- InGaN2 (#122): r2SCAN density 6.596 g/cm³, mean distance to the nearest neighbour 2.011 Å, lattice constant a 4.777 Å, lattice constant c 9.380 Å, shortest distance from Ga to another atom 1.961 Å
- Ba2PbP2 (Cmc21): PBEsol density 5.781 g/cm³, mean distance to the nearest neighbour 2.903 Å, lattice constant a 4.327 Å, lattice constant b 20.41 Å, lattice constant c 7.073 Å, mean distance from the P site to its first shell of neighbours 2.721 Å
- Sn2SiGeO8 (#82): PBEsol density 6.395 g/cm³, mean distance to the nearest neighbour 1.787 Å, lattice constant a 4.757 Å, lattice constant c 10.70 Å, mean distance from the Sn site to its 8 nearest neighbours 2.199 Å
- Mn6TaPtN2 (P4/mmm): PBE (remark: doubtful) density 10.62 g/cm³, mean distance to the nearest neighbour 2.074 Å, lattice constant a 3.798 Å, lattice constant c 7.952 Å, mean distance from the Ta site to its 12 nearest neighbours 2.674 Å
- MnNi2Si (Fm-3m): PBEsol density 7.495 g/cm³, mean distance to the nearest neighbour 2.434 Å, lattice constant a 5.621 Å, mean distance from the Ni site to its 8 nearest neighbours 2.434 Å
- cubic diamond (carbon), -3% axial strain in the [001] direction: PBE density 3.587 g/cm³, mean distance to the nearest neighbour 1.535 Å, shortest distance from C to its first shell of neighbours 1.535 Å, longest distance from C to its first shell of neighbours 1.535 Å, mean transverse strain 0.371 % [measured: unstrained C (diamond, Fd-3m): density 3.51 g/cm³ (298 K, type I)]
- cotunnite-type calcium fluoride: PBEsol density 3.545 g/cm³, mean distance to the nearest neighbour 2.299 Å, lattice constant a 5.904 Å, lattice constant b 3.564 Å, lattice constant c 6.952 Å, shortest distance from Ca to another atom 2.285 Å [measured: a = 6.018, b = 3.614, c = 7.023 Å (single crystal, single-crystal X-ray diffraction, on the paper's own axes); CaF2 (phase not stated): density 3.2085 g/cm³ (77.4 K)]
- PbHg3SeTe3 (#123): PBEsol density 9.536 g/cm³, mean distance to the nearest neighbour 2.970 Å, lattice constant a 6.103 Å, lattice constant c 5.941 Å, mean distance from the Pb site to its 6 nearest neighbours 3.024 Å
- Li2AsBiO6 (#146): PBEsol density 5.950 g/cm³, mean distance to the nearest neighbour 1.922 Å, lattice constant a 5.181 Å, lattice constant c 14.18 Å, mean distance from the As site to its 6 nearest neighbours 1.863 Å
- LiPTe2 (#160): PBE density 4.007 g/cm³, mean distance to the nearest neighbour 2.614 Å, lattice constant a 4.681 Å, lattice constant c 19.20 Å, mean distance from the P site to its 4 nearest neighbours 2.688 Å
- Au2ZnSnS4 (#121): r2SCAN density 6.489 g/cm³, mean distance to the nearest neighbour 2.405 Å, lattice constant a 5.534 Å, lattice constant c 11.80 Å, mean distance from the S site to its 4 nearest neighbours 2.452 Å
- La2Au2MgSn (#156): r2SCAN density 8.472 g/cm³, mean distance to the nearest neighbour 2.930 Å, lattice constant a 4.724 Å, lattice constant c 8.263 Å, mean distance from the La site to its first shell of neighbours 3.481 Å